Computed values

TaVCN [Cm] by DFT (PBE) -> E_form -0.6 eV per atom
WGe2SiO8 [Immm], neutral antisite W on the Ge sublattice, 24 atoms/cell by DFT (PBE) -> average DOS within approximately ±0.4 eV of the Fermi level 0.293 states/eV per atom
PdSe2 [Pa-3], (010) surface, 6.3 Å film by DFT (PBEsol) -> workfunction 5.0 eV; vs experiment: PdSe2 (puckered pentagonal layered, Pbca): work function = 4.88 eV (film, 20 layers, Kelvin probe force microscopy)
SrTeO3 [P21/m] by DFT (PBEsol) -> K0 56 GPa
AlInO3 [R3c], neutral missing Al atom, 40 atoms/cell by DFT (PBE) -> average outward relaxation of the first-neighbor shell around the defect 0.196 Å, max. displacement of host atoms 0.296 Å
WMoSi4 [P4/mmm], neutral Mo vacancy, 24-atom cell by DFT (r2SCAN) -> average DOS within approximately ±0.4 eV of the Fermi level 0.154 states/eV per atom
TiSb2 [I4/mcm], (101) surface, 8.8 Å film by MACE-MPA-0 (machine-learned potential) -> γ_surf 0.8 J/m^2
dipotassium tetrachloroplatinate (K2PtCl4) [P4/mmm], S replacing Cl, on 1 of 16 sublattice sites by DFT (PBEsol) (remark: doubtful: it includes the strain energy of another functional's geometry) -> energy of substitution 2.0 eV